{"compound": "CdZnSe2", "space_group": "R3m", "system": "on the lattice of CdZnS2", "method": "WC", "computed bandgap energy [eV]": 0.9, "experimental value": "unstrained CdZnSe2 (alloy, F-43m): band gap = 2.1 eV (experimental value quoted from Adachi's 2009 compilation)"}